Simulation summary

hexagonal Ca₆SeS₅ (P-62m) was studied in PBEsol, where its E_form equals -2.1 eV atom⁻¹.
Within r2SCAN, rhombohedral Mg₂AlB₆ (R-3m) is found to have a density of states within about 0.4 eV of the Fermi energy of 0.158 states/eV per atom, an isotropic shear modulus μ (Hill approximation) of 133.2 GPa, an E_VRH of 317.6 GPa, a max. Γ phonon freq. (computed cell) of 834.1 cm-1, an E_mix (ref. AlB₂ and MgB₂, both P6/mmm) of -28.99 meV/atom and a Poisson's ratio (Voigt–Reuss–Hill average) of 0.193.
Within GW (G0W0@r2SCAN), monoclinic Cd₄Hg₂S₃TeSe₂ (Cm) (-1.2% biaxial strain in the (001) plane) is found to have a calculated minimum vertical band gap of 0.673 eV.
D0a NbNi₃ (+2% uniaxial strain along [010]) was studied in r2SCAN, where its a-axis length equals 4.197 Å, its cell parameter along the b axis equals 5.166 Å, its lattice parameter c equals 4.480 Å, its mass density equals 9.197 g/cm^3, its mean NN distance equals 2.512 Å and its minimum first-shell distance around Ni equals 2.497 Å. In experiments on NbNi3 (Pmmn), a = 4.25, b = 5.11, c = 4.54 Å (diffraction, on the paper's own axes).
monoclinic AsFCl₂ (Cm) (at 4.5 GPa) was studied in r2SCAN+D3(BJ) (remark: without LO-TO splitting), where its ω_max(Γ) equals 545 cm-1.
Within HSE06+BSE, cubic Li₃As (Fm-3m) is found to have a BSE refractive index at 589 nm of 3.417. Experiment gives Li3As (P63/mmc) a refractive index of 2.28 (at 589 nm, only one index listed).
trigonal Ga₅AlN₂Sb₄ (P3m1) was studied in r2SCAN, where its density of states within about 0.4 eV of the Fermi energy equals 0.131 states/eV per atom.
Within PBEsol, trigonal ScCu₂AlO₄ (P-3m1) is found to have an atomic volume of 11 Å³ per atom.
Sr2CdSb2 (Cmc21) (+0.5% uniaxial strain along [001]) was studied in HSE06, where its atomic volume equals 34 Å³ per atom.
Within LDA (VWN), hexagonal MnSi₂ (P6₂22) is found to have a density of states within about 0.2 eV of the Fermi energy of 0.513 states/eV per atom, a spin polarization P close to the Fermi level of 39.17 % and a highest spin moment of any atom of 1.027 μB.
hexagonal La₂YLuO₆ (P-6m2) was studied in SevenNet-l3i5+D3(BJ) (machine-learned potential), where its E_form equals -3.3 eV atom⁻¹.
Within HSE06, La2O3 (R-3) is found to have a calculated VBM–CBM gap of 5.0 eV. In the lab, La2O3 (P-3m1) shows a band gap of 5.5 eV.
orthorhombic Mo₂IrNi (Pmm2) was studied in HSE06, where its atomic volume equals 14 Å³ per atom.
rhombohedral Ti₃S₃Se₂Te (R3) (+1.2% uniaxial strain along [0001]) was studied in rVV10, where its density of states within about 0.2 eV of the Fermi energy equals 0.360 states/eV per atom, its strain-induced change in total energy equals 0.406 meV/atom and its σ_uniaxial (tensile > 0) equals 0.448 GPa.
monoclinic CaPbCdO₂ICl (Cm) was studied in r2SCAN+rVV10, where its atomic volume equals 23 Å³ per atom.
tetragonal Al₄NP₂Sb (P-4m2) was studied in SevenNet-l3i5 (machine-learned potential) (remark: without LO-TO splitting), where its ω_max(Γ) equals 474 cm-1.
Within rVV10, In3GaTe10 (Cm) is found to have an E_form of -0.2 eV atom⁻¹.
monoclinic Li₄Sr₃SnPbN₆ (Cm) was studied in PBEsol, where its E_form equals -0.4 eV atom⁻¹.
tetragonal MgZn₂Se₃ (I-4m2) (-2% biaxial strain in the (001) plane) was studied in WC, where its atomic volume equals 23 Å³ per atom.
zinc blende MgTe (-3% biaxial strain in the (111) plane) was studied in LDA, where its strain-induced change in total energy equals 12.59 meV/atom and its ⟨σ_∥⟩ (tension positive) equals -2.081 GPa.
orthorhombic Mn₇S₃Te₄ (Imm2) (on the lattice of Zn7S3Te4) was studied in PBEsol (remark: without LO-TO splitting), where its ω_max(Γ) equals 324 cm-1.
BaCdTe2 (I-4m2) was studied in PBEsol, where its lowest optical phonon frequency at Γ (imaginary shown as negative) equals 52.57 cm-1.
MgSn8 (I4/mmm) was studied in N12, where its density of states within about 0.2 eV of the Fermi energy equals 0.517 states/eV per atom.
hexagonal GaN (+1% biaxial strain in the (10-10) plane) was studied in HSE06, where its calculated VBM–CBM gap equals 3.1 eV. Measurements on unstrained GaN (wurtzite, P63mc) find a band gap of 3.4 eV (at Γ).